{"formula": "Cr-Ir-Sn compound CrIr₂Sn", "sg": "Fm3̄m", "xc": "PBEsol+SOC", "theoretical E_gap [eV]": 0.00}
{"formula": "ordered Al₀.₆₂₅Ga₀.₃₇₅N", "sg": "C222", "case": "uniaxial strain ε = +0.75% along [100]", "xc": "GGA-PBEsol", "strain energy per atom [meV atom⁻¹]": 0.684, "tension-positive uniaxial stress [GPa]": 3.478}
{"formula": "Ni₃GeS₄", "sg": "Pmm2", "xc": "HSE", "DOS near E_F (about ±0.2 eV) [states/eV per atom]": 0.380}
{"formula": "CoFe", "sg": "R-3m", "xc": "mBEEF", "magnetic moment per atom [μB/atom]": 2.21, "measured": "CoFe (Pm-3m): net moment 2.42 μB/atom (at room temperature, by vibrating sample magnetometry, on an annealed powder)"}
{"formula": "lanthanum chromium iridium phosphide (La₂CrIr₃P₄)", "sg": "P4̄m2", "xc": "LAK", "magnetic moment per atom [μB/atom]": 0.30}
{"formula": "Ni-Au-Al compound Ni₂AuAl", "sg": "F4̄3m", "case": "at the lattice parameters of Ni₂AuSn", "xc": "LDA", "magnetic moment per atom [μB/atom]": 0.00}
{"formula": "Sc-Pt-Cd compound ScPt₆Cd", "sg": "P4/mmm", "xc": "SevenNet-l3i5 (machine-learned potential)", "cell volume per atom [Å^3/atom]": 16.4}
{"formula": "Ti-Ir-Co compound Ti₄IrCo", "sg": "P4/mmm", "case": "shear strain of +3.6% between the [100] and [001] directions", "xc": "SevenNet-0 (machine-learned potential)", "strain energy per atom [meV atom⁻¹]": 2.834, "shear stress [GPa]": 1.677}